First-principles data

BiCuO3, (100) surface slab, ~10 Å thick, indexed on the ordered crystal's axes / HSE / work function φ: 5.52 eV
Al2Pt3Nb (110) [P4/mmm], 8.0 Å slab / EV93 / work function φ: 4.12 eV
CsZnInP2 [C2/m], (110) surface, 11.9 Å film / MS-PBEl / calculated smallest direct gap: 1.060 eV
IrCo3Ti4As4 [P-43m] / r²SCAN / direction-averaged hole mass mh (harmonic mean): 0.602 m0 / isotropic shear modulus μ (Hill approximation): 89.22 GPa / Hill-averaged Young's modulus: 229.5 GPa / TiIrAs–TiCoAs mixing energy (F-43m endmembers as reference): 22.59 meV/atom / νH: 0.286 / aggregate compressional wave velocity VP: 6.150 km s⁻¹
Bi2OSF2 (110) [Pmc21], 6.9 Å slab / SevenNet-0+D3(BJ) (machine-learned potential) / E_surf: 0.48 J m⁻²
AlV3Zr2 [R-3m], neutral Va_Al, 24-atom host supercell / HSEsol / DOS within ~0.4 eV of EF: 1.177 states/eV per atom
Zr8C3N4O [R-3m], B substituting for C, 1 in 6 / HSE / DOS within ~0.4 eV of EF: 0.217 states/eV per atom
Ni7Co2, (11-20) surface slab, approximately 8 Å thick, {211} in cubic notation, with copper replacing the outermost nickel / r²SCAN / calculated energy gap: 0.00 eV
chalcopyrite CuBSe2 [I-42d], S substituting for Se, 1 in 16 / rMS-RPBEl (remark: doubtful: it includes the strain energy of another functional's geometry) / substitution energy: -0.33 eV
Cu4Ni4Rh (001) [I4/mmm], 3.5 Å slab / HSE (remark: doubtful) / work function φ: 4.57 eV
Ba2BiTaO6 [R-3], Ag substituting for Bi, 1 in 4 / TASK (remark: doubtful: the moment doesn't fit the electron count, so bands are partly filled on this k-mesh) / total magnetic moment per cell: 1.408 μB / maximum atom-resolved spin moment: 0.463 μB
GaCu4Pd7 [P-3m1], Ag_Pd (next to 6 Cu and 8 Pd), 1 out of 21 / HSE12 / DOS within ~0.4 eV of EF: 0.233 states/eV per atom
Al5ScN6 (10-10) [P31m], 9.6 Å slab / GGA-PBEsol / calculated energy gap: 2.92 eV
Fe2YbGe2 [I4/mmm] / PBEsol+SOC (remark: 4f levels left out) / calculated energy gap: 0.00 eV [experiment: band gap = 0 eV (a metal, no gap)]
TiCuGeSi [P4/nmm] / LDA / DOS within ~0.4 eV of EF: 0.459 states/eV per atom
EuMgAl3 [F222] / optB86b-vdW+U / DOS within ~0.4 eV of EF: 0.293 states/eV per atom / spin polarisation in the vicinity of the Fermi level: 3.95 % / maximum atom-resolved spin moment: 6.730 μB